{"compound": "YTaN2O", "space_group": "Pmc21", "system": "(010) surface, 10.9 Å film", "method": "DFT-PBEsol", "theoretical min. direct gap [eV]": 1.995, "measured": "bulk YTaN2O (alloy, Pnma): band gap = 2.1 eV (diffuse reflectance)"}
{"compound": "(100) tetragonal Co₂Ga₂Y surface", "space_group": "P4/nmm", "system": "8.1 Å film", "method": "TM", "net spin moment [Bohr magnetons per atom]": 0.3}
{"compound": "(112̄0) rhombohedral GaNTi₂ surface", "space_group": "R3m", "system": "4.4 Å film", "method": "DFT-r2SCAN", "average DOS within approximately ±0.2 eV of the Fermi level [states/eV per atom]": 0.463}
{"compound": "rhombohedral Co₄MoNb", "space_group": "R3̄m", "method": "HSE12s", "average DOS within approximately ±0.4 eV of the Fermi level [states/eV per atom]": 0.436, "spin polarization ratio near the Fermi energy [%]": 12.94, "largest on-site spin moment [μ_B]": 2.284}
{"compound": "triclinic PtSe₄Te", "space_group": "P1̄", "system": "sheet, 1 layer", "method": "rVV10", "mean nearest-neighbor separation [angstrom]": 2.627, "z_max − z_min of the atomic positions [angstrom]": 3.225, "lattice constant a [angstrom]": 3.868, "unit-cell edge length b [angstrom]": 6.686}
{"compound": "(001) tetragonal Au₄La surface", "space_group": "I4/mmm", "system": "4.8 Å film", "method": "DFT-PBEsol", "surface energy γ [J/m²]": 1.0}
{"compound": "BaSrMgAs2", "space_group": "Cmc21", "system": "(010) surface, 17.3 Å film", "method": "HISS+SOC", "theoretical energy gap [eV]": 1.6}
{"compound": "Ta3WAl12", "space_group": "Immm", "method": "DFT-PBEsol", "average DOS within approximately ±0.4 eV of the Fermi level [states/eV per atom]": 0.284, "mixing enthalpy with respect to I4/mmm TaAl₃ and I4/mmm WAl₃ [meV per atom]": -3.469}
{"compound": "(100) orthorhombic CdHgOSe surface", "space_group": "Pca2₁", "system": "16.7 Å film", "method": "DFT (LDA)", "remark": "doubtful: it includes the strain energy of another functional's geometry", "surface energy γ [J/m²]": 0.5}
{"compound": "cubic BCo₆Ti₂", "space_group": "Fm3̄m", "system": "Pt dopant on a Co site, 1 in 24", "method": "DFT-r2SCAN", "remark": "doubtful", "lattice constant a [angstrom]": 7.327, "mean shortest interatomic distance from the doping site [angstrom]": 2.042, "volume change per atom [%]": 1.514}
{"compound": "rhombohedral Br₆Cu₂Te", "space_group": "R3̄", "system": "sheet, 2 layers", "method": "r²SCAN+D3(BJ)", "theoretical min. direct gap [eV]": 1.436}
{"compound": "(100) orthorhombic CaCu₂O₃ surface", "space_group": "Pmmn", "system": "6.1 Å film", "method": "DFT-r2SCAN", "mean nearest-neighbor separation [angstrom]": 1.913, "separation of the film's two opposite outermost atomic planes [angstrom]": 4.357, "shortest interatomic distance d_min [angstrom]": 1.803}
{"compound": "La4NiGa3", "space_group": "Pmm2", "method": "PBEsol+DMFT", "largest lasting magnetic moment of any d shell in the paramagnetic regime [μ_B]": 0.069, "largest instantaneous d-shell magnetic moment [μ_B]": 1.018}
{"compound": "Chevrel-phase Mo₃S₄", "system": "Mn dopant on a Mo site, 1 in 12", "method": "DFT-PBEsol", "energy of substitution [eV]": 0.2}
{"compound": "Sn4PtS10", "space_group": "P-3m1", "system": "neutral S vacancy (site 2 of 5), 45-atom cell", "method": "r²SCAN+D3(BJ)", "theoretical largest energy gap near the Fermi level [eV]": 0.992, "theoretical energy gap between occupied and unoccupied states [eV]": 0.992}
{"compound": "trigonal Co₃GaTi₂", "space_group": "P3̄m1", "method": "DFT-PBEsol", "volume per atom [Å^3/atom]": 12}
{"compound": "(112̄0) trigonal In₆MgSn₂ surface", "space_group": "P3̄m1", "system": "5.2 Å film", "method": "DFT-HSE06", "theoretical energy gap [eV]": 0.0}
{"compound": "tetragonal Ag₄AlIn₃Sr₂", "space_group": "P4̄m2", "system": "neutral Ag interstitial, 30-atom cell", "method": "DFT-PBEsol", "average DOS within approximately ±0.4 eV of the Fermi level [states/eV per atom]": 0.467}
{"compound": "tetragonal Al₄Au₃Fe₂Rh₃", "space_group": "I4/mmm", "method": "DFT-PBEsol", "volume per atom [Å^3/atom]": 14}
{"compound": "KCrSeTe", "space_group": "R3m", "system": "(11-20) surface, 7.9 Å film", "method": "HISS", "largest on-site spin moment [μ_B]": 3.471}
{"compound": "OsSbTe", "space_group": "P21/c", "method": "PET-MAD-S 1.6 (machine-learned potential)", "enthalpy of formation [eV atom⁻¹]": -0.1}
{"compound": "orthorhombic AsB₃P₂", "space_group": "Pmm2", "method": "GFN1-xTB (tight binding)", "theoretical largest energy gap near the Fermi level [eV]": 1.756, "theoretical energy gap between occupied and unoccupied states [eV]": 1.756}
{"compound": "La2Pd3Zn4Al", "space_group": "P-4m2", "system": "neutral He interstitial, 30-atom cell, from the pure elements", "method": "BEEF-vdW", "remark": "doubtful: it includes the strain energy of another functional's geometry", "E_f [eV]": 2.0}
{"compound": "triclinic Re₂STe₃", "space_group": "P1̄", "system": "sheet, 1 layer", "method": "r²SCAN+D3(BJ)", "remark": "doubtful: the result may have an error that comes from the set-up or the analysis", "electron effective mass m* [m0]": 2.30}